Simulation summary

MACE-MPA-0+D3(BJ) (machine-learned potential) gives LaZnPO (space group R-3m) a volume of 18.1 Å³/atom.

PBEsol gives TaIrRhIn (space group I-4m2) an electron-phonon resistivity at 300 K of 36.0 μΩ cm.

MACE-MPA-0 (machine-learned potential) predicts that NaLiTiTeO6 (space group R3) has an elastic modulus C44 of 15.00 GPa, a highest Γ-point phonon frequency of the simulation cell of 659.5 cm^-1, a mixing energy relative to Na2TiTeO6 and Li2TiTeO6 in the R3 structure of 1.490 meV per atom, a ν (Hill average) of 0.233, a longitudinal acoustic velocity (polycrystalline average) of 4.777 km/s and a vt (polycrystal) of 2.818 km/s.

r2SCAN predicts that Cd7Se5Te2 (space group R-3m) has a softest optical mode frequency at q = 0 (negative if unstable) of 24.46 cm^-1.

PBE0 predicts that ZnGa2SiN4 (space group Pmm2) has a calculated bandgap of 3.13 eV.

PBEsol+DMFT predicts that ilmenite-type CoMnO3 has a calculated bandgap of 2.19 eV.

LDA gives Nb2Ga (space group I4/mmm) a formation energy from the elements of -0.21 eV atom⁻¹.

PBEsol+DMFT predicts that TaTiCo4Al4 (space group Cmmm) has a largest screened d-shell local moment in the paramagnetic phase of 0.704 Bohr magnetons, a maximum equal-time d-shell moment of 1.606 Bohr magnetons and a quasiparticle mass renormalisation of 2.223.

HSE06+BSE gives NaCaLuH6 (space group P-6) (-1.5% biaxial strain in the (0001) plane) (remark: doubtful) an exciton binding energy (lowest direct state) of 0.485 eV, an energy of the first bright exciton of 4.266 eV and a refractive index n at 589 nm with electron-hole interaction of 2.350.

PBEsol gives IrSn (space group Cmcm) a mass density of 13.45 g/cc, an average nearest-neighbor distance of 2.691 Å, a lattice constant a of 3.993 Å, a b lattice parameter of 6.878 Å, a length of lattice vector c of 5.592 Å and an avg. NN distance at the Sn site (8 neighbors) of 2.920 Å.

PBEsol predicts that Zn3WN4 (space group I-42m) has a Hill-averaged shear modulus GH of 63.09 GPa, a Hill-averaged Young's modulus of 167.7 GPa, an elastic modulus C11 of 222.4 GPa, an elastic modulus C12 of 133.2 GPa and an elastic modulus C13 of 135.9 GPa.

PET-OMAD-S (machine-learned potential) predicts that CrB-type vanadium monoboride (-1.2% biaxial strain parallel to (100)) has a volume of 8.7 Å³/atom. When unstrained VB (Cmcm) is measured, the volume is 9.43 Å³/atom (diffraction).